{"formula": "Sc2MgIr2", "sg": "Immm, no. 71", "xc": "r2SCAN", "D(EF) with spin-orbit interaction [per eV per atom]": 0.48, "spin-orbit-corrected cohesive energy E_coh [eV atom⁻¹]": 5.30}
{"formula": "strontium germanate", "sg": "P2_12_12_1, no. 19", "xc": "r2SCAN", "B/G ratio": 1.99, "compressional wave velocity [km s⁻¹]": 4.62, "transverse wave speed cT [km s⁻¹]": 2.54, "mean sound speed [km s⁻¹]": 2.83, "T_Debye [K]": 341, "minimum lattice thermal conductivity [W m⁻¹ K⁻¹]": 0.89}
{"formula": "Fe4(PO4)3(OH)3", "sg": "C2/c, no. 15", "experiment": "volume 10.53 Å³/atom (diffraction)", "xc": "r2SCAN+U", "average volume per atom [Å³ per atom]": 10.6}
{"formula": "Ba6TeSe2S3", "sg": "C2/m", "xc": "r2SCAN+rVV10", "computed minimum direct energy gap [eV]": 2.08, "computed Eg (with SOC) [eV]": 1.90}
{"formula": "Cs3HfF7", "sg": "Cm, no. 8", "xc": "r2SCAN shifted to the HSE06 gap", "long-wavelength index of refraction": 1.50, "electronic dielectric constant": 2.26, "index of refraction at 589 nm": 1.51, "birefringence Δn at long wavelengths": 0.002, "birefringence Δn at 589 nm": 0.002, "reciprocal dispersive power": 86}
{"formula": "silver ferricyanide", "sg": "P-31m, no. 162", "xc": "r2SCAN", "per-atom electron population of the occupied Ag(4d) states": 9.7, "centroid of the occupied Ag 4d PDOS (E_VBM = 0) [eV]": -2.36, "per-atom electron population of the occupied Fe(3d) states": 6.6, "centroid of the occupied Fe 3d PDOS (E_VBM = 0) [eV]": -2.41, "per-atom electron population of the occupied C(2p) states": 2.4, "centroid of the occupied C 2p PDOS (E_VBM = 0) [eV]": -3.64}
{"formula": "MgIn19", "sg": "P4/mmm, no. 123", "xc": "r2SCAN", "g(EF) [per eV per atom]": 0.41}
{"formula": "C12H28Cl2CuN4O10", "sg": "P-1, no. 2", "xc": "r2SCAN+rVV10", "average N Bader charge [e]": -1.12, "average H Bader charge [e]": 0.18, "average Cu Bader charge [e]": 1.01, "average C Bader charge [e]": 0.20, "average O Bader charge [e]": -1.07, "average Cl Bader charge [e]": 3.30}
{"formula": "MnFe2ZnC", "sg": "P4/mmm, no. 123", "xc": "r2SCAN", "worst-axis ρ0λ [×10⁻¹⁶ Ω m²]": 29.2}
{"formula": "Sc8P3NSe4", "sg": "R-3m, no. 166", "xc": "r2SCAN", "per-atom electron population of the occupied Sc(3d) states": 1.8, "mean energy of the filled scandium 3d states measured from the Fermi level [eV]": -3.18, "per-atom electron population of the occupied P(3p) states": 4.1, "mean energy of the filled phosphorus 3p states measured from the Fermi level [eV]": -3.59, "per-atom electron population of the occupied N(2p) states": 4.3, "mean energy of the filled nitrogen 2p states measured from the Fermi level [eV]": -3.97}
{"formula": "copper(II) sulfide", "sg": "P6_3mc, no. 186", "xc": "HSE06", "computed bandgap energy [eV]": 0.00}
{"formula": "La3Te2S", "sg": "C2/m, no. 12", "xc": "r2SCAN+rVV10", "CIE 1976 lightness": 49, "CIELAB red-green coordinate a*": 7, "CIELAB yellow-blue coordinate b*": -4, "chroma (C*ab)": 8}